TPSS run on Nb2InC MAX phase in P63/mmc finished: cell volume per atom = 15.9 Å^3/atom
r²SCAN run on MgZn3TeS2Se in Amm2 finished: hole eff. mass (directional harmonic avg.) = 0.441 m₀, highest zone-center phonon frequency of the computed cell = 372.1 cm^-1, E_mix (ref. MgZn3S3Se and MgZn3Te3Se, both Amm2) = 60.91 meV per atom
HSE run on CuInO2 in R-3m, on the lattice of CuTlO2 finished: theoretical energy gap = 1.32 eV
HSE run on K3Ag2AuF6 in C2/m finished: ΔEf = -1.91 eV atom⁻¹
r²SCAN run on ordered In0.5Ga0.5S in Pmn2_1, -2.4% uniaxial strain along [010] (remark: without LO-TO splitting) finished: top zone-centre optical mode = 379 cm^-1
r²SCAN run on CoAsO4 in C2/m, at 4 GPa finished: theoretical direct gap Eg,dir = 2.010 eV
HSE run on Pb3ZnS2Se2 in R3m finished: ΔEf = -0.54 eV atom⁻¹
SG4 run on Mg5ZnTe6 in P-31m, +2% uniaxial strain along [0001] finished: theoretical energy gap = 0.00 eV
r2SCAN+D4 run on BaSrB2O5 in P1 finished: electron effective mass m* = 0.53 m₀
HSE06+D3 run on CClF3 in Cmc2_1 (remark: without LO-TO splitting) finished: top zone-centre optical mode = 1207 cm^-1
MACE-MPA-0 (machine-learned potential) run on Mg2Ge2AsP3 in C2 finished: bulk elastic modulus = 68 GPa
LDA run on CoSi in Pnma finished: mean density of states in a window of roughly ±0.2 eV centred on EF = 0.565 states/eV per atom
GAM run on SrLaPd2 in P4/mmm finished: lowest zone-centre optic mode frequency (negative when imaginary) = 60.53 cm^-1
SevenNet-l3i5 (machine-learned potential) run on ZnGeN2 in R-3m, +1% biaxial strain in the (10-10) plane finished: cell volume per atom = 10.2 Å^3/atom [measured: unstrained ZnGeN2 (Pna21): volume = 11.40 Å³/atom (diffraction)]
HSE run on YAg2Zn2 in I4/mmm, -1.2% biaxial strain in the (110) plane finished: lowest zone-centre optic mode frequency (negative when imaginary) = 93.35 cm^-1
PET-OMAD-S (machine-learned potential) run on LiMgPdSn in F-43m finished: ΔEf = -0.62 eV atom⁻¹
BEEF-vdW run on Fe2IrZn in P4/mmm finished: mean density of states in a window of roughly ±0.2 eV centred on EF = 0.603 states/eV per atom, mean Fermi speed = 4.164 10⁵ m/s, near-EF spin polarization = -27.92 %, maximum local spin moment = 2.793 μ_B
MS0 run on ordered Ni2Ge0.5Si0.5 in P4/mmm (remark: doubtful) finished: mean density of states in a window of roughly ±0.2 eV centred on EF = 0.371 states/eV per atom
PBEsol+DMFT run on Ti4Al3 in P6/mmm finished: long-time d-shell moment in the paramagnet (maximum over sites) = 0.139 μ_B, max. instantaneous d moment = 1.655 μ_B, mass enhancement m*/m = 1.190
r²SCAN run on MgGe3S2Se2 in R-3m finished: density = 4.669 g/cc, average nearest-neighbor distance = 2.728 Å, a = 3.880 Å, average distance from the Ge site to its 6 nearest neighbors = 2.772 Å
MS-B86bl run on MgTaPt2 in P4/mmm finished: cell volume per atom = 15.8 Å^3/atom
PET-OMat-S (machine-learned potential) run on Zn3Al in I4/mmm finished: cell volume per atom = 15.5 Å^3/atom
GGA-PBEsol run on hexagonal Laves phase Be2W finished: resistivity ρ at 300 K = 33.2 μΩ·cm
GGA-PBEsol run on K2SnF6 in P-31m finished: cell volume per atom = 17.8 Å^3/atom